Simulation summary

formula  space group  case  theory  volume [Å³/atom]  experimental value
BaVO3  Pm-3m  -  WC  12.0  -
Sn3ZnTe4  No. 166  -  r2SCAN meta-GGA  29.9  -
CH4N2Se  No. 26  -  r2SCAN+D3(BJ)  11.6  -
Rb4RuO4  No. 12  -  MACE-MPA-0 (machine-learned potential)  22.4  -
Ti2GaC  No. 160  ε_[1-100] = +2%, uniaxial  r2SCAN meta-GGA  13.8  -
PdZnO2  No. 166  -  DFT (PBEsol)  11.4  -
Y6HgIn5  No. 65  -  DFT (PBEsol)  25.3  -
Ca2Cu3AlGa4  No. 115  -  PET-OMat-S (machine-learned potential)  18.4  -
perovskite YbGaO3  -  -  DFT (PBEsol)  10.8  -
LiPd2  No. 227  -  DFT-LDA  15.7  -
C22Cl14  No. 12  -  r2SCAN+rVV10  17.5  -
tetragonal MoB  -  at 2 gigapascals  HSE06 hybrid DFT  10.1  MoB (I41/amd) at ambient pressure: volume = 10.23 Å³/atom (diffraction)
C16H10ZnN4O2  No. 2  -  r2SCAN+D3(BJ)  9.7  -
Rh3Cu2  R-3m  -  DFT-LDA  12.5  -
Rh3Zn2Sb  No. 164  ε_[11-20] = -2.4%, uniaxial  r2SCAN meta-GGA  14.5  -
Fe7Ga  No. 139  -  r2SCAN meta-GGA  11.9  -